crystal & space group & case & experimental value & method & result \\
\hline
hexagonal Ru₄Re₃Lu₁₂ & P-6, No. 174 & - & - & r2SCAN & ρ 12.33 g/cm³; energy relative to competing phases 90 meV/atom; cohesive energy Ec 5.54 eV atom⁻¹; N(EF) 0.61 per eV per atom \\
PbFCl-type barium fluorochloride & - & - & - & r²SCAN0 & E_f -3.72 eV atom⁻¹ \\
CaIr2B2 & Fddd & - & - & PBE & bulk modulus 176 GPa \\
monoclinic Nb₄Co₂O₁₃ & C2/m, No. 12 & - & - & r²SCAN+U & V/N 12.6 Å^3/atom \\
cubic NiGd & Pm-3m, No. 221 & - & NiGd (Cmcm): volume 20.66 Å³/atom (diffraction) & r2SCAN & V/N 19.5 Å^3/atom \\
orthorhombic Co₄TaP₃ & Imm2, No. 44 & - & - & r2SCAN & bulk modulus 216 GPa \\
orthorhombic LuBS₃ & Pna2₁, No. 33 & - & - & r2SCAN & E_f -1.34 eV atom⁻¹ \\
CdGeO3 perovskite & Pnma & - & - & r2SCAN & bulk modulus 216 GPa \\
Y2CuTiO6 & P21/c & - & - & r²SCAN+U & ρ 5.59 g/cm³; energy relative to competing phases 37 meV/atom \\
tetragonal CoNa₄O₄ & P-42₁c, No. 114 & - & - & r2SCAN & calculated Eg (direct) 1.68 eV \\
hexagonal Re₃WB₅ & P6₃mc, No. 186 & - & - & PBE & E_f -0.28 eV atom⁻¹ \\
cubic BiAgLi₂ & F-43m, No. 216 & compare: mixture & - & LDA against the same mixture & LDA energy relative to the mixture of competing phases 13 meV/atom \\
tetragonal OsGdSi & P4/nmm, No. 129 & - & - & r2SCAN & net spin moment 2.55 μ_B/atom \\
tetragonal silver hexachlororhenate & I4/m, No. 87 & - & - & r²SCAN+rVV10 & ρ 4.42 g/cm³; cohesive energy Ec 3.17 eV atom⁻¹ \\
monoclinic lead bismuth oxyiodide & C2/m, No. 12 & - & - & HSE06 & calculated Eg (direct) 2.85 eV; ρ 8.37 g/cm³; energy relative to competing phases -39 meV/atom \\
wurtzite manganese(II) oxide & P6₃mc, No. 186 & - & MnO (manganosite, Fm-3m): band gap 3.6 eV & PBE & calculated E_gap 0.13 eV \\